Computed values

| formula | space group | experiment | theory | average volume per atom [A^3/atom] |
|---|---|---|---|---|
| AlPS4 (aluminum thiophosphate) | I-4 | AlPS4 (P222): volume = 23.99 Å³/atom (diffraction) | MACE-MPA-0 (machine-learned potential) | 23.4 |